Simulation summary

crystal & space group & case & lab value & functional & remark & result \\
\hline
Sc5InN6 & C2/m & - & - & PET-MAD-S 1.6+D3(BJ) (machine-learned potential) & - & lowest Γ-point phonon frequency excluding acoustic modes (imaginary reported as negative) 138.9 cm⁻¹ \\
hexagonal close-packed magnesium & - & under 6 GPa pressure & - & revTPSS & doubtful & near-Fermi-level density of states (DOS, window half-width ≈ 0.2 eV) 0.333 states/eV per atom \\
NiSnO2Cl2 & - & two-dimensional (2D) nanosheet, uniaxial strain εxx = -0.75%, x ∥ shortest lattice vector & - & LDA & doubtful & uniaxial stress as force per unit width (positive for tension) -0.876 N/m \\
tetramanganese nitride & Pm-3m & - & volume = 11.57 Å³/atom (diffraction) & PBEsol & doubtful & cell volume per atom 10.0 Å³ per atom \\
titanium orthosilicate & F-43m & under 6 GPa pressure & - & CHGNet 0.3.0 (machine-learned potential) & - & cell volume per atom 19.8 Å³ per atom \\
TaVSn2S6TeSe & P3m1 & - & - & HSEsol & - & maximum site-projected spin moment 1.627 Bohr magnetons \\
AlB2N3 & P3m1 & under 2 GPa pressure & - & rev-vdW-DF2 & - & relative volume variation -7.607 % \\
Cd3SSeTe & P3m1 & - & - & revPBE+D3(BJ) & doubtful: the gap is so narrow that the bands may be crossed or inverted & calculated Eg^dir 0.114 eV \\
ordered Ta0.5Nb0.5Al3 & C2/m & under 4 GPa pressure & - & LDA & - & cell volume per atom 14.8 Å³ per atom \\
LuScCl6 & R3 & - & - & PET-OMat-S+D3(BJ) (machine-learned potential) & - & cell volume per atom 27.0 Å³ per atom \\
h-boron nitride & - & uniaxial strain ∥ [1-100]: -2.4% & - & rev-vdW-DF2 & - & ΔE vs. the undeformed cell 14.01 meV/atom; σ_uniaxial (tensile > 0) -20.84 GPa \\
ordered Ta0.5Nb0.5C & R-3m & uniaxial strain ∥ [11-20]: +3% & - & WC & - & near-Fermi-level density of states (DOS, window half-width ≈ 0.2 eV) 0.349 states/eV per atom; mean carrier speed at the Fermi energy 7.284 10⁵ m/s \\
Au4Al5Zn3 & P-42m & - & - & PBE & - & enthalpy of formation -0.33 eV per atom \\
cristobalite-type boron arsenate & - & uniaxial strain ∥ [110]: +2% & unstrained BAsO4 (I-4): volume = 11.26 Å³/atom (diffraction) & PBE & - & cell volume per atom 12.2 Å³ per atom \\
Pb3SnS4 & P4/mmm & +0.8% (110) biaxial strain & - & PET-OMat-S (machine-learned potential) & - & ΔE vs. the undeformed cell 1.354 meV/atom; half-trace of the in-plane stress tensor (compression negative) 1.008 GPa \\
SrCaRu2O6 & I-42m & - & - & LDA & - & near-Fermi-level density of states (DOS, window half-width ≈ 0.2 eV) 0.843 states/eV per atom \\
wurtzite silicon carbide & - & uniaxial strain ∥ [0001]: -1% & unstrained SiC (cubic, F-43m): smallest direct gap = 6.0 eV (300 K) & GW (G₀W₀@PBE) & - & calculated Eg^dir 4.838 eV \\
YGe2NbO8 & I-4 & - & - & SevenNet-l3i5 (machine-learned potential) & - & cell volume per atom 11.0 Å³ per atom \\
HfSi2O6 & C222 & under 12 GPa pressure & - & HSE06 & - & calculated Eg^dir 5.966 eV \\
tetragonal barium titanate & - & uniaxial strain ∥ [001]: -1% & unstrained BaTiO3 (tetragonal, P4mm): smallest direct gap = 3.13 eV (single crystal, 298 K, from k^2 extrapolation, optical absorption edge) & GW (G₀W₀@LDA) & - & calculated Eg^dir 3.909 eV \\
Zn3InGaO6 & R3m & under 5 GPa pressure & - & PBE & - & unit-cell parameter a 3.296 angstrom; lattice parameter c 41.51 angstrom; density 6.078 g/cm^3; mean nearest-neighbor separation 1.977 angstrom; shortest Ga–neighbor distance in the first coordination shell 1.903 angstrom; distance from gallium to the furthest atom in its first coordination sphere 1.986 angstrom \\
ordered Hf0.4Zr0.6O2 & I4/mmm & -1% (001) biaxial strain & - & PBEsol & - & directional harmonic mean hole mass ⟨1/mh*⟩⁻¹ 0.715 m_0; ΔE vs. the undeformed cell 4.634 meV/atom; half-trace of the in-plane stress tensor (compression negative) -6.569 GPa \\
MgCd3Sn2O6 & P3m1 & - & - & PBEsol & - & density 5.874 g/cm^3; mean nearest-neighbor separation 2.163 angstrom; unit-cell parameter a 3.536 angstrom; lattice parameter c 18.14 angstrom; average nearest-neighbor distance at the 4-coordinate Sn site 2.296 angstrom \\
ordered Hf0.5Zr0.5O2 & Pmmn & uniaxial strain ∥ [010]: +1% & - & HSE06@PBE & - & calculated energy gap 6.17 eV \\